formula; space group; system; functional; result; experiment
GaAlSbBi; P3m1; zinc at the gallium position, ε_biaxial = +0.75%, strain plane (0001) in the ordered-cell basis, doping level 1/9; PBE; "lattice constant a 4.494 Å; lattice constant c 7.333 Å; mean distance from the doped site to its 4 nearest neighbours 2.713 Å; change in volume per atom -0.044 %"; -
SrPbNb2O6; P4/mmm; indium at the lead position, 1-in-4 replacement; PBE; "lattice constant a 4.064 Å; lattice constant c 8.156 Å; mean distance from the doped site to its 12 nearest neighbours 2.955 Å; change in volume per atom -0.225 %"; -
InSb3Te6; Pm; -; PBE+D3(BJ); "lattice constant a 7.342 Å; lattice constant b 4.289 Å; lattice constant c 10.15 Å; density 6.641 g/cm³; mean distance to the nearest neighbour 2.997 Å; β of the conventional cell 102.9 °"; -
sodium telluride (Na2Te); Pnma; arsenic at the tellurium position, 1-in-8 replacement; PBE; "lattice constant a 7.881 Å; lattice constant b 4.767 Å; lattice constant c 9.402 Å; mean distance from the doped site to its 9 nearest neighbours 3.178 Å; change in volume per atom -1.728 %"; -
YNi2Si2; I4/mmm; -; PBEsol; "lattice constant a 3.925 Å; lattice constant c 9.449 Å"; a = 3.955, c = 9.568 Å (powder, X-ray diffraction)
Mo2PAs3; Cm; silicon at the arsenic position (site 1 of 3), x_Si = 16.7%; PBEsol; "lattice constant a 8.912 Å; lattice constant b 3.224 Å; lattice constant c 7.581 Å; mean distance from the doped site to its 8 nearest neighbours 2.716 Å; change in volume per atom -1.196 %"; -
RuNiSi2; P21; arsenic at the silicon position (next to 3 Ni, 4 Ru and 6 Si), 1-in-16 replacement; PBEsol; "lattice constant a 4.571 Å; lattice constant b 4.622 Å; lattice constant c 4.565 Å; mean distance from the doped site to its 13 nearest neighbours 2.662 Å; change in volume per atom 0.796 %"; -
Zr2Rh4AlPb; R-3m; -; PBEsol; "lattice constant a 4.478 Å; lattice constant c 22.79 Å"; -
TiMoN2; P-3m1; ε_biaxial = +0.5%, strain plane (0001); PBE; "lattice constant a 2.879 Å; lattice constant c 5.559 Å"; -
willemite-II Si3N4; I-43d; Ge substituting for Si, 1 in 12; PBEsol; "lattice constant a 6.486 Å; mean distance from the doped site to its 4 nearest neighbours 1.842 Å; change in volume per atom 1.356 %"; -
HfTiSe4; P-3m1; -; PBE+D3(BJ); "lattice constant a 3.607 Å; lattice constant c 11.89 Å"; -
Tl3NbSe4; I-43m; -; PBE; "lattice constant a 8.041 Å; density 6.528 g/cm³; mean distance to the nearest neighbour 2.743 Å; mean distance from Nb to its 4 nearest neighbours 2.419 Å"; -